{"formula": "Sr2AuSi", "sg": "Amm2", "xc": "PBEsol+SOC", "computed band gap Eg [eV]": 0.00}
{"formula": "fcc Cu", "case": "uniaxial [001] strain of +2%, laterally clamped", "expt.": "unstrained Cu (Fm-3m): band gap = 0 eV (a metal, no gap)", "xc": "DFT-HSE06", "computed band gap Eg [eV]": 0.00}
{"formula": "Al2GaN3", "sg": "P-3m1, trigonal", "case": "under +3.6% shear between [0001] and [1-100]", "expt.": "Al2GaN3 (alloy, P63mc): band gap = 4.87 eV (film, optical transmittance and reflectance)", "xc": "GLLB-SC", "computed band gap Eg [eV]": 4.63}
{"formula": "LiNbO3-type MgTiO3", "sg": "R3c", "expt.": "MgTiO3 (geikielite, R-3): band gap = 3.7 eV", "xc": "GW (G0W0@r2SCAN)", "computed band gap Eg [eV]": 5.63}
{"formula": "Bi2FeBa3O9", "sg": "P-3m1, trigonal", "case": "under +2.25% shear between [11-20] and [1-100]", "xc": "DFT-HSE06", "computed band gap Eg [eV]": 0.00}
{"formula": "chalcopyrite GaCuSe2", "expt.": "band gap = 1.68 eV (bulk)", "xc": "mTASK", "computed band gap Eg [eV]": 1.05}
{"formula": "ZnCo4", "sg": "I4/m, tetragonal", "xc": "DFT-r2SCAN", "computed band gap Eg [eV]": 0.00}
{"formula": "GaPt2Hf", "sg": "P63/mmc, hexagonal", "xc": "DFT-r2SCAN", "computed band gap Eg [eV]": 0.00}
{"formula": "Ni4NbV3", "sg": "I4/mmm", "xc": "DFT-r2SCAN", "computed band gap Eg [eV]": 0.00}
{"formula": "In2GeBi2", "sg": "C2/m, monoclinic", "case": "with the lattice vectors of In2SnBi2", "xc": "DFT-HSE06", "computed band gap Eg [eV]": 0.00}
{"formula": "NbBi2KO6", "sg": "C2/m, monoclinic", "xc": "PBE0", "computed band gap Eg [eV]": 4.85}
{"formula": "YAgCuIn", "sg": "F-43m", "xc": "DFT-HSE06", "computed band gap Eg [eV]": 0.00}
{"formula": "La2Se3", "sg": "C2/m, monoclinic", "case": "with the lattice vectors of Y2Se3", "expt.": "unstrained La2Se3 (I-43d): band gap = 2.3 eV", "xc": "DFT-PBEsol", "computed band gap Eg [eV]": 0.97}
{"formula": "ScPdCu4", "sg": "F-43m", "xc": "DFT-HSE06", "computed band gap Eg [eV]": 0.00}
{"formula": "B2AsSb", "sg": "P-4m2, tetragonal", "case": "uniaxial [001] strain of -2.25%, laterally clamped", "xc": "PBEsol+D3", "computed band gap Eg [eV]": 0.69}
{"formula": "Na2LiBN2", "sg": "I4/mmm, tetragonal", "xc": "DFT-HSE06", "computed band gap Eg [eV]": 2.20}
{"formula": "AuBaO2", "sg": "C2/m, monoclinic", "case": "with the lattice vectors of CaAuO2", "xc": "DFT-HSE06", "computed band gap Eg [eV]": 2.28}
{"formula": "PdTeSe", "sg": "P3m1, trigonal", "xc": "rev-vdW-DF2", "computed band gap Eg [eV]": 0.00}
{"formula": "HfLi2N2", "sg": "P-3m1, trigonal", "xc": "QSGW", "computed band gap Eg [eV]": 3.55}
{"formula": "TiS2", "sg": "P63mc", "case": "+2.4% biaxial strain in the (0001) plane", "expt.": "unstrained TiS2 (C6 (CdI2 type), P-3m1): optical gap = 0.7 eV (298 K, near-stoichiometric, slightly Ti-rich)", "xc": "rVV10", "computed band gap Eg [eV]": 0.18}
{"formula": "β-SrCN2", "case": "under +5.4% shear between [11-20] and [0001]", "xc": "MN12-SX", "computed band gap Eg [eV]": 3.63}
{"formula": "Hf2GeS4Se2", "sg": "Cm", "case": "-0.5% uniaxial strain along [010]", "xc": "B3LYP", "computed band gap Eg [eV]": 1.36}
{"formula": "VSe", "sg": "P63/mmc, hexagonal", "case": "ε_[0001] = -1%, uniaxial", "xc": "DFT-PBEsol", "remark": "not the ground state", "computed band gap Eg [eV]": 0.00}
{"formula": "HgCdMgTe3", "sg": "Cm, monoclinic", "xc": "DFT-PBEsol", "computed band gap Eg [eV]": 0.67}
{"formula": "Ga2AsSb", "sg": "I-42d, tetragonal", "expt.": "GaAs0.5Sb0.5 (alloy, F-43m): band gap = 0.81 eV", "xc": "SCAN", "computed band gap Eg [eV]": 0.20}
{"formula": "NaKRbAs", "sg": "P63mc, hexagonal", "case": "with the lattice vectors of RbKNaSb", "xc": "DFT-PBEsol", "computed band gap Eg [eV]": 0.00}
{"formula": "PtLaSb", "sg": "P63/mmc, hexagonal", "xc": "LDA+SOC", "computed band gap Eg [eV]": 0.00}
{"formula": "SnGe", "sg": "C2/m, monoclinic", "case": "pressure: 2 GPa", "xc": "LAK", "computed band gap Eg [eV]": 0.21}
{"formula": "IrLiRb2Br6", "sg": "P-3m1, trigonal", "case": "-1.2% (11-20) biaxial strain", "xc": "DFT-PBEsol", "computed band gap Eg [eV]": 1.53}
{"formula": "HgCuInSiS4", "sg": "I-4, tetragonal", "xc": "DFT-r2SCAN", "computed band gap Eg [eV]": 0.00}
{"formula": "Al2Ga4Sb3As3", "sg": "P-4m2, tetragonal", "xc": "DFT-HSE06", "computed band gap Eg [eV]": 0.93}
{"formula": "SnAu2BeS4", "sg": "I-4, tetragonal", "case": "with the lattice vectors of BeAg2SnS4", "xc": "DFT-r2SCAN", "computed band gap Eg [eV]": 0.32}